Simulation summary

TiS2 (P-3m1), +1.5% biaxial strain in the (0001) plane
functional: PBE+D3(BJ)
average Fermi velocity: 2.997 10⁵ m/s
energy difference ΔE with respect to the unstrained lattice: 3.733 meV per atom
mean in-plane stress (negative in compression): 2.447 GPa

NbMoS3Se (P3m1)
functional: PBE+D3(BJ)
E_form: -0.99 eV per atom

Y2O2Te (I4/mmm)
functional: GGA-PBEsol
harmonic average of the effective mass of holes over crystal directions: 0.405 m_e

YSc2InN4 (I-4m2), +0.75% biaxial strain in the (001) plane
functional: r²SCAN
remark: without LO-TO splitting
top zone-centre optical mode: 534 1/cm

Ga2TeSe (R3m), -1.5% biaxial strain in the (0001) plane
functional: PBE+D3(BJ)
theoretical E_g: 0.48 eV
measured: GaTe0.5Se0.5 (alloy, monoclinic, C2/m): band gap 1.8 eV (nanostructure, photoluminescence)

AlSi2O6 (C222), -2% biaxial strain in the (001) plane
functional: MACE-MPA-0 (machine-learned potential)
energy difference ΔE with respect to the unstrained lattice: 2.453 meV per atom
mean in-plane stress (negative in compression): -1.239 GPa

CdSnO3 (C2/m)
functional: GGA-PBE
lattice constant a: 13.97 angstrom
b: 3.336 angstrom
c lattice constant: 6.498 angstrom
crystallographic density D_x: 6.351 g cm⁻³
mean nearest-neighbour (NN) spacing: 2.070 angstrom
cell angle beta (conventional cell): 105.4 °
measured: CdSnO3 (perovskite type, Pnma): density 7.615 g/cm³ (X-ray cell volume)

Nb2GaC MAX phase
functional: revTPSS
DOS within ~0.2 eV of E_F: 0.422 states/eV per atom

MgCd2ZnSe4 (I-4), -1.2% biaxial strain in the (001) plane
functional: GGA-PBE
lattice constant a: 5.959 angstrom
c lattice constant: 12.23 angstrom
crystallographic density D_x: 4.821 g cm⁻³
mean nearest-neighbour (NN) spacing: 2.546 angstrom
shortest Mg–neighbor distance in the first coordination shell: 2.584 angstrom
maximum distance from Mg to its first-shell neighbors: 2.584 angstrom

CsBa2AsBr2 (P-6m2), -1.5% biaxial strain in the (0001) plane
functional: GGA-PBEsol
energy difference ΔE with respect to the unstrained lattice: 2.781 meV per atom
mean in-plane stress (negative in compression): -0.728 GPa

InGaSeTe (Cm), -1.5% biaxial strain in the (100) plane, other dimensions held
functional: MS2
DOS within ~0.4 eV of E_F: 0.389 states/eV per atom

Hf2TiNbN4 (Pmmm), +2% biaxial strain in the (100) plane
functional: RPBE
DOS within ~0.2 eV of E_F: 0.400 states/eV per atom